At the r2SCAN level, Al5InSb6 (Pm, monoclinic) shows a lattice parameter a of 7.649 Å, a lattice parameter b of 4.415 Å and a lattice constant c of 10.81 Å.
At the r2SCAN level, Cd substituting for Ga in Sr2Au6Ga3 (R-3c) (1 in 12) shows a lattice parameter a of 8.515 Å, a lattice constant c of 21.96 Å, a mean dopant-site bond length (CN = 8) of 2.812 Å and a ΔV/V (per-atom volumes) of 0.999 %.
At the r2SCAN level, Ag substituting for Cu in IrCu2Al4 (Cmmm) (12.5% Ag) shows a lattice parameter a of 6.122 Å, a lattice parameter b of 8.123 Å, a lattice constant c of 4.100 Å, a mean dopant-site bond length (CN = 12) of 2.730 Å and a ΔV/V (per-atom volumes) of 1.659 %.
According to r2SCAN, AgPtY2 (P4/mmm, tetragonal) has a lattice parameter a of 3.544 Å and a lattice constant c of 7.150 Å.
According to r2SCAN, Sr2Zn4GeSi3 (P-4m2) has a lattice parameter a of 4.295 Å and a lattice constant c of 10.49 Å.
According to r2SCAN, C49 TiSi2 (Cmcm) has a lattice parameter a of 3.529 Å, a lattice parameter b of 13.51 Å and a lattice constant c of 3.565 Å. When TiSi2 (Cmcm) is measured, a = 3.55, b = 13.49, c = 3.55 Å (film, X-ray diffraction, on the paper's own axes).
According to HSE06, CuAg2PS4 (Aem2, orthorhombic) has a lattice parameter a of 8.036 Å, a lattice parameter b of 7.911 Å, a lattice constant c of 10.21 Å, a density of 4.485 g/cm^3, an average nearest-neighbor distance of 2.213 Å and a mean nearest-neighbour (NN) distance of silver for a coordination number of 4 of 2.579 Å.
According to r²SCAN+rVV10, an antimony-for-tin substitution in Pt2SnHfSe8 (P-1, triclinic) (1 in 4) has a lattice parameter a of 3.750 Å, a lattice parameter b of 6.582 Å, a lattice constant c of 12.01 Å, a mean dopant-site bond length (CN = 6) of 2.779 Å and a ΔV/V (per-atom volumes) of -0.063 %.
According to r2SCAN, In3Sc10Te3 (P-62m, hexagonal) has a lattice parameter a of 8.441 Å and a lattice constant c of 6.007 Å.
At the r2SCAN level, an iodine-for-selenium substitution (site 2 of 3) in Ba6SSe5 (C2/m, monoclinic) (1 in 15) shows a lattice parameter a of 8.111 Å, a lattice parameter b of 14.05 Å, a lattice constant c of 8.117 Å, a mean dopant-site bond length (CN = 6) of 3.496 Å and a ΔV/V (per-atom volumes) of 0.596 %.
According to HSE06, a titanium-for-magnesium substitution in chalcopyrite MgSiP2 (1 in 8) has a lattice parameter a of 5.720 Å, a lattice constant c of 10.17 Å, a mean dopant-site bond length (CN = 4) of 2.526 Å and a ΔV/V (per-atom volumes) of 0.035 %.
At the r²SCAN+D3(BJ) level, a mercury-for-gallium substitution (site 1 of 6) in ordered GaTe0.5S0.5 (Cm, monoclinic) (1 in 18) shows a lattice parameter a of 16.37 Å, a lattice parameter b of 3.892 Å, a lattice constant c of 10.42 Å, a mean dopant-site bond length (CN = 4) of 2.592 Å and a ΔV/V (per-atom volumes) of -0.339 %.
At the r2SCAN level, a barium-for-yttrium substitution in CaC2-type YC2 (1 in 8) shows a lattice parameter a of 3.756 Å, a lattice constant c of 6.293 Å, a mean dopant-site bond length (CN = 10) of 2.823 Å and a ΔV/V (per-atom volumes) of 6.245 %.
At the HSE06 level, PbB2ZrO6 (R-3, rhombohedral) shows a lattice parameter a of 5.063 Å and a lattice constant c of 16.85 Å.
According to r2SCAN, an aluminum-for-silicon substitution (4-fold site) in a sheet of Si2Te3 (1 in 16) has a lattice parameter a of 6.812 Å, a vertical distance between the top and bottom atoms of 3.666 Å, a mean dopant-site bond length (CN = 4) of 2.545 Å and a change in the in-plane area per atom of 0.368 %.
At the r2SCAN level, Cu10Sn5Te13I2 (P1) (far pair) shows a lattice parameter a of 9.700 Å, a lattice parameter b of 9.856 Å, a lattice constant c of 10.61 Å and a d_min(I–I) of 5.908 Å.